Q: What does r2SCAN meta-GGA give for F₅FeTl₂ (P4/mmm)?
A: The calculated direct gap E_g^dir is 2.44 eV.

Experiment gives Cu2GeS3 (Cc) a band gap of 1.59 eV (exciton photoluminescence), a band gap of 1.65 eV (powder, 295 K, quantum-efficiency edge) and a density of 4.36 g/cm³.
Task: estimate the r²SCANh result for monoclinic Cu2GeS3 (Cc).
Answer: calculated direct gap E_g^dir 1.16 eV, calculated band gap including spin-orbit coupling 1.15 eV, density ρ 4.48 g/cm³ and energy above the convex hull of competing phases -8 meV/atom

Task: estimate the HSE06 hybrid DFT result for Ca₂K₂O₇Si₂ (C2/m).
Answer: calculated direct gap E_g^dir 5.24 eV

Task: estimate the HSE06 hybrid DFT result for Sr6ScGa(BO3)6 (R-3).
Answer: calculated direct gap E_g^dir 6.83 eV and calculated band gap including spin-orbit coupling 6.73 eV

Task: estimate the HSE06 hybrid DFT result for HfSSe₂ (P2₁/m).
Answer: calculated direct gap E_g^dir 1.27 eV

Q: What does HSE06 hybrid DFT give for Ag₂HgS₂SnTe₂ (C2)?
A: The calculated direct gap E_g^dir is 0.58 eV.

Task: estimate the r²SCAN+U result for KO₆SV (P2₁2₁2₁).
Answer: calculated direct gap E_g^dir 2.13 eV

Task: estimate the HSE06 hybrid DFT result for AsCuIn₂Te₂ (Cc).
Answer: calculated direct gap E_g^dir 0.70 eV

Q: What does r2SCAN meta-GGA give for pyrite-type zinc diselenide?
A: The calculated direct gap E_g^dir is 1.34 eV.

Task: estimate the HSE06 hybrid DFT result for SbO(PO4) (P212121).
Answer: calculated direct gap E_g^dir 4.65 eV

Task: estimate the HSE06 hybrid DFT result for As₄GeSnZn₂ (I4̄).
Answer: calculated direct gap E_g^dir 0.88 eV

Q: What does HSE06 hybrid DFT give for CuEr₂Ge₄O₁₂ (P1̄) (remark: 4f levels left out)?
A: The calculated direct gap E_g^dir is 4.50 eV and the calculated band gap including spin-orbit coupling is 4.43 eV.

Q: What does HSE06 hybrid DFT give for BaO₈P₂Sr₂ (R3̄m)?
A: The calculated direct gap E_g^dir is 7.54 eV and the calculated band gap including spin-orbit coupling is 7.36 eV.

Task: estimate the HSE06 hybrid DFT result for AlSbTeZn (Pmn2₁).
Answer: calculated direct gap E_g^dir 2.22 eV

Q: What does HSE06 hybrid DFT give for DyAgTe2 (P-421m) (remark: 4f levels left out)?
A: The calculated direct gap E_g^dir is 1.47 eV.

Q: What does r²SCAN+U give for MnO₆PdS (P3̄1c)?
A: The calculated direct gap E_g^dir is 1.80 eV.